DFT results

Formula & Symmetry & Case & Theory & Result & expt. \\
\hline
gallium niobate & C2/m, No. 12 & - & r2SCAN meta-GGA & static dielectric constant 15.1 & - \\
hexagonal delafossite ScCuO2 & - & +1% uniaxial deformation along [0001] & DFT (PBEsol) & volume 12.6 Å³/atom & unstrained ScCuO2 (P63/mmc): volume = 12.77 Å³/atom (100 K, diffraction) \\
Ti3HfC2N2 & Cmmm, No. 65 & - & r²SCAN+SOC & formation energy -1.50 eV/atom & - \\
Cs4Rb2OTe2 & C2/m, No. 12 & - & HSE06 hybrid DFT & calculated band gap 2.57 eV & - \\